Computed values

PBE+D3(BJ) predicts that a Cl substitutional on S (next to 3 Ti) in TiVS2Se2 (P3m1) (12.5% Cl) has a lattice constant a of 3.293 Å, a lattice constant c of 12.09 Å, a mean distance from the doped site to its 3 nearest neighbours of 2.500 Å and a change in volume per atom of 0.438 %. DFT-PBE predicts that a Ga substitutional on Ge in Sn2GeSTe2 (P3m1) (1 in 4) has a lattice constant a of 4.269 Å, a lattice constant c of 10.93 Å, a mean distance from the doped site to its 6 nearest neighbours of 2.986 Å and a change in volume per atom of -0.984 %. DFT (LDA) predicts that a Bi substitutional on Zr in ZrGe2SiO8 (C2/m) (1 in 4) has a lattice constant a of 8.693 Å, a lattice constant b of 5.942 Å, a lattice constant c of 4.467 Å, a mean distance from the doped site to its 6 nearest neighbours of 2.149 Å and a change in volume per atom of 1.164 %. In experiments on CaWO4 (I41/a), a = 5.25, c = 11.39 Å (scheelite) and the density is 6.06 g/cm³ (phosphor). DFT-PBEsol gives CaWO4 (I41/a) a lattice constant a of 5.223 Å, a lattice constant c of 11.25 Å, a density of 6.230 g/cm³, a mean distance to the nearest neighbour of 1.897 Å and a mean distance from Ca to its 8 nearest neighbours of 2.435 Å. PBE+D3(BJ) predicts that a nanosheet of Hf2P3I3 (Pm) (1 layer) (remark: doubtful: differences from other cells or methods may come from unequal k-meshes, smearings or other settings) has a lattice constant a of 3.819 Å and a lattice constant b of 5.809 Å. Measurements on SiO2 (P3121) find a = 4.913, c = 5.405 Å (alpha-quartz, powder XRD) and a density of 2.65 g/cm³ (α-quartz (low quartz)). DFT-PBE predicts that alpha-quartz SiO2 (P3121) has a lattice constant a of 5.023 Å, a lattice constant c of 5.511 Å, a density of 2.486 g/cm³, a mean distance to the nearest neighbour of 1.625 Å and a mean distance from Si to its 4 nearest neighbours of 1.627 Å. PBE+D3(BJ) predicts that Bi4Sb2Te9 (C2/m) has a lattice constant a of 20.27 Å, a lattice constant b of 4.346 Å, a lattice constant c of 14.21 Å, a density of 7.491 g/cm³, a mean distance to the nearest neighbour of 3.063 Å and a β of the conventional cell of 127.9 °. DFT-PBEsol predicts that In4P2AsSb (Pm) has a lattice constant a of 7.465 Å, a lattice constant b of 4.301 Å, a lattice constant c of 7.482 Å, a density of 5.263 g/cm³, a mean distance to the nearest neighbour of 2.593 Å and a mean distance from In to its 4 nearest neighbours of 2.642 Å. DFT-PBEsol gives Cd substituting for Ag (next to 10 Ag and 2 Cu) in Ag4Cu3Al (Pmm2) (12.5% Cd) a lattice constant a of 2.819 Å, a lattice constant b of 8.815 Å, a lattice constant c of 4.729 Å, a mean distance from the doped site to its 12 nearest neighbours of 2.807 Å and a change in volume per atom of 1.159 %. DFT-PBEsol gives In3GaP2As2 (P3m1) a lattice constant a of 4.147 Å and a lattice constant c of 13.66 Å. When ZnSe (P63mc) is measured, a = 4, c = 6.54 Å (hexagonal) and the density is 5.28 g/cm³ (wurtzite). DFT-PBEsol predicts that wurtzite ZnSe has a lattice constant a of 3.979 Å, a lattice constant c of 6.540 Å, a density of 5.345 g/cm³, a mean distance to the nearest neighbour of 2.441 Å and a shortest distance between two atoms of 2.441 Å. DFT (LDA) gives Al substituting for Mg in MgSnSSe (R3m) (1 in 7) a lattice constant a of 3.890 Å, a lattice constant c of 19.69 Å, a mean distance from the doped site to its 6 nearest neighbours of 2.557 Å and a change in volume per atom of -0.759 %.